Relaxed structures from a DFT study of GaP (F-43m) with Zn on 1.56% of the Ga sites (3.9×10²⁰ cm⁻³); periodic array of neutral dopants, at the undoped r2SCAN lattice

They can include metastable forms, forms that only their symmetry keeps from distorting, and reference structures, such as a clean host or a free molecule. Many lattices were held, and may come from another functional.

A doped cell (63 Ga, 64 P and 1 Zn atoms), relaxed in r2SCAN on the undoped crystal's lattice:
128
Lattice="0 10.904 10.904 10.904 0 10.904 10.904 10.904 0" pbc="T T T"
Zn 0 0 0
Ga 2.713 2.713 0.022
Ga 5.452 5.452 0.003
Ga 8.191 8.191 0.022
P 1.355 1.355 1.355
P 4.091 4.091 1.36
P 6.813 6.813 1.36
P 9.549 9.549 1.355
Ga 2.713 0.022 2.713
Ga 0.022 2.713 2.713
Ga 5.448 2.727 2.727
Ga 2.727 5.448 2.727
Ga 8.177 5.456 2.727
Ga 5.456 8.177 2.727
Ga 10.882 8.191 2.713
Ga 8.191 10.882 2.713
P 4.091 1.36 4.091
P 1.36 4.091 4.091
P 6.816 4.088 4.088
P 4.088 6.816 4.088
P 9.544 6.813 4.091
P 6.813 9.544 4.091
P 12.265 9.543 4.08
P 9.543 12.265 4.08
Ga 2.727 2.727 5.448
Ga 8.177 8.177 5.448
Ga 13.624 8.183 5.446
Ga 10.904 10.904 5.443
Ga 8.183 13.624 5.446
Ga 5.452 0.003 5.452
Ga 8.177 2.727 5.456
Ga 0.003 5.452 5.452
Ga 5.452 5.452 5.452
Ga 10.901 5.452 5.452
Ga 2.727 8.177 5.456
Ga 5.452 10.901 5.452
P 6.813 1.36 6.813
P 4.088 4.088 6.816
P 9.544 4.091 6.813
P 1.36 6.813 6.813
P 6.816 6.816 6.816
P 12.268 6.813 6.813
P 4.091 9.544 6.813
P 9.541 9.541 6.813
P 14.995 9.54 6.813
P 6.813 12.268 6.813
P 12.267 12.267 6.813
P 9.54 14.995 6.813
Ga 8.191 0.022 8.191
Ga 5.456 2.727 8.177
Ga 10.882 2.713 8.191
Ga 8.177 5.448 8.177
Ga 13.624 5.446 8.183
Ga 2.727 5.456 8.177
Ga 0.022 8.191 8.191
Ga 5.448 8.177 8.177
Ga 10.903 8.176 8.176
Ga 16.362 8.183 8.183
Ga 2.713 10.882 8.191
Ga 8.176 10.903 8.176
Ga 13.632 10.905 8.176
Ga 5.446 13.624 8.183
Ga 10.905 13.632 8.176
Ga 8.183 16.362 8.183
P 9.549 1.355 9.549
P 6.813 4.091 9.544
P 12.265 4.08 9.543
P 4.091 6.813 9.544
P 9.541 6.813 9.541
P 14.995 6.813 9.54
P 1.355 9.549 9.549
P 6.813 9.541 9.541
P 12.267 9.54 9.54
P 17.728 9.543 9.543
P 4.08 12.265 9.543
P 9.54 12.267 9.54
P 14.995 12.267 9.541
P 6.813 14.995 9.54
P 12.267 14.995 9.541
P 9.543 17.728 9.543
Ga 8.191 2.713 10.882
Ga 10.904 5.443 10.904
Ga 5.452 5.452 10.901
Ga 2.713 8.191 10.882
Ga 8.176 8.176 10.903
Ga 13.632 8.176 10.905
Ga 5.443 10.904 10.904
Ga 10.904 10.904 10.904
Ga 16.365 10.904 10.904
Ga 8.176 13.632 10.905
Ga 13.632 13.632 10.903
Ga 10.904 16.365 10.904
P 9.543 4.08 12.265
P 6.813 6.813 12.268
P 12.267 6.813 12.267
P 4.08 9.543 12.265
P 9.54 9.54 12.267
P 14.995 9.541 12.267
P 6.813 12.267 12.267
P 12.267 12.267 12.267
P 17.728 12.265 12.265
P 9.541 14.995 12.267
P 14.995 14.995 12.268
P 12.265 17.728 12.265
Ga 8.183 5.446 13.624
Ga 5.446 8.183 13.624
Ga 10.905 8.176 13.632
Ga 8.176 10.905 13.632
Ga 13.632 10.903 13.632
Ga 10.903 13.632 13.632
Ga 16.362 13.624 13.624
Ga 13.624 16.362 13.624
P 9.54 6.813 14.995
P 6.813 9.54 14.995
P 12.267 9.541 14.995
P 9.541 12.267 14.995
P 14.995 12.268 14.995
P 12.268 14.995 14.995
P 17.72 14.992 14.992
P 14.992 17.72 14.992
Ga 8.183 8.183 16.362
Ga 10.904 10.904 16.365
Ga 13.624 13.624 16.362
Ga 16.356 16.356 16.356
P 9.543 9.543 17.728
P 12.265 12.265 17.728
P 14.992 14.992 17.72
P 17.72 17.72 17.72
